Simulation summary

Q: What does r2SCAN+D3(BJ)-ATM give for Ba3W2O9 [R-3m]?
A: The computed band gap is 3.18 eV.

Task: estimate the rVV10 result for trigonal TaTi<sub>3</sub>S<sub>4</sub>Se<sub>4</sub> [P3m1, No. 156].
Answer: bulk modulus 46 GPa

Q: What does GAM give for zinc-blende InSb [F-43m] (+1.2% uniaxial strain along [110]) (remark: without LO-TO splitting)?
A: The highest zone-center phonon is 154 cm⁻¹.
Measurements on unstrained InSb (zinc blende, F-43m) find a highest zone-centre phonon of 180 cm⁻¹ (Raman spectroscopy).

Task: estimate the HSE06 result for MgLaMn2Al [I-4m2] (remark: doubtful: it relaxed to a cell whose proportions differ from the given one's by over 8%).
Answer: volume 24.0 Å³ per atom

Q: What does r2SCAN give for monoclinic Ba<sub>2</sub>CN<sub>2</sub>Br<sub>2</sub> [C2/m, No. 12]?
A: The volume is 26.8 Å³ per atom.

Task: estimate the HISS result for VRh [Cmmm].
Answer: lowest optical phonon at the zone centre (negative if imaginary) 162.6 cm⁻¹

Task: estimate the r2SCAN result for β-Mg<sub>2</sub>P<sub>2</sub>O<sub>7</sub>.
Answer: lowest optical phonon at the zone centre (negative if imaginary) 68.42 cm⁻¹

Task: estimate the HSE06 result for YSeCl [F-43m].
Answer: onset of strong absorption (10 per μm) 4.163 eV, reflectance at 589 nm 16.29 %, refractive index at 589 nm 2.353, extinction coefficient at 589 nm 0.000, refractive index at 193 nm 2.175 and extinction coefficient at 193 nm 1.697

Q: What does r2SCAN give for rhombohedral Ga<sub>2</sub>Sc<sub>2</sub>AlN<sub>5</sub> [R3m, No. 160] (at 3 GPa)?
A: The lattice constant a is 3.035 Å, the lattice constant c is 36.98 Å, the density is 5.511 g/cm³, the mean distance to the nearest neighbour is 2.127 Å, the shortest distance from Ga to its first shell of neighbours is 2.108 Å and the longest distance from Ga to its first shell of neighbours is 2.141 Å.

Q: What does evGW@r2SCAN give for trigonal Sc<sub>2</sub>InN<sub>3</sub> [P-3m1, No. 164] (-1.2% biaxial strain in the (0001) plane)?
A: The computed smallest direct gap is 3.644 eV.

Task: estimate the PBEsol result for triclinic Ca<sub>2</sub>TlInBr<sub>5</sub>Cl [P1, No. 1].
Answer: bulk modulus 21 GPa

Task: estimate the r2SCAN+D3(BJ)-ATM result for trigonal TiPt<sub>2</sub>S<sub>2</sub>Se<sub>4</sub> [P3m1, No. 156] (-1.5% biaxial strain in the (0001) plane).
Answer: energy relative to the unstrained cell 4.773 meV/atom and mean in-plane stress, positive in tension -2.481 GPa

Q: What does HISS give for LaSc2InN [P4/mmm] (remark: doubtful: the cell and its end members may not have kept one structure)?
A: The energy of mixing from Sc3InN and La3InN in the Pm-3m structure is 172.7 meV/atom.

Task: estimate the r2SCAN+rVV10 result for monoclinic WTlOI<sub>3</sub>Br [Cm, No. 8].
Answer: mean distance from Br to its nearest neighbour 2.542 Å and mean distance from I to its nearest neighbour 2.719 Å

Task: estimate the PBEsol result for TaNb2VN4 [P3m1].
Answer: density of states within about 0.2 eV of the Fermi level 0.133 states/eV per atom, shear modulus (Hill average) 235.7 GPa, Young's modulus (Hill average) 575.2 GPa, elastic constant C11 616.7 GPa, elastic constant C12 213.3 GPa and elastic constant C13 150.6 GPa

Task: estimate the PBEsol result for rhombohedral Cu<sub>2</sub>Ni<sub>4</sub>Sn<sub>3</sub>Sb<sub>3</sub> [R32, No. 155].
Answer: density of states within about 0.4 eV of the Fermi level 0.432 states/eV per atom, shear modulus (Hill average) 56.32 GPa, Young's modulus (Hill average) 145.7 GPa, highest zone-centre vibration of the computed cell 258.3 cm⁻¹, energy of mixing from Ni2SnSb and Cu2SnSb in the P-6m2 structure -0.710 meV/atom and Poisson's ratio (Hill average) 0.294

Q: What does r2SCAN give for cubic CaTiF<sub>6</sub> [Fm-3m, No. 225]?
A: The volume is 17.5 Å³ per atom.
In the lab, CaTiF6 (R-3m) shows a volume of 16.99 Å³/atom (diffraction).

Task: estimate the r2SCAN+rVV10 result for Cu2HfP2 [P-3m1] (at 2 GPa).
Answer: volume 14.9 Å³ per atom

Task: estimate the GFN1-xTB (tight binding) result for tetragonal PbSe<sub>2</sub> [I4/mcm, No. 140] (+1.5% biaxial strain in the (001) plane) (remark: without LO-TO splitting).
Answer: highest zone-center phonon 296 cm⁻¹

Task: estimate the r2SCAN result for TiCo2ZnGe2 [P-3m1].
Answer: volume 13.3 Å³ per atom

Q: What does LDA give for orthorhombic Ba<sub>2</sub>SrO<sub>3</sub> [Cmcm, No. 63]?
A: The energy of mixing from BaO and SrO in the P63/mmc structure is 14.31 meV/atom.

Q: What does LDA give for monoclinic Zn<sub>2</sub>Ge<sub>2</sub>P<sub>3</sub>Sb [C2, No. 5]?
A: The computed smallest direct gap is 0.525 eV.

Q: What does LDA give for rhombohedral CsSbS<sub>2</sub> [R-3m, No. 166]?
A: The volume is 27.4 Å³ per atom.
When CsSbS2 (P21/c) is measured, the volume is 32.64 Å³/atom (diffraction).

Q: What does PBEsol give for vacancy-ordered double perovskite Cl<sub>6</sub>Cs<sub>2</sub>Pt (under 4 GPa pressure)?
A: The volume is 24.4 Å³ per atom.
As measured, Cl6Cs2Pt (Fm-3m) at ambient pressure has a volume of 29.35 Å³/atom (diffraction).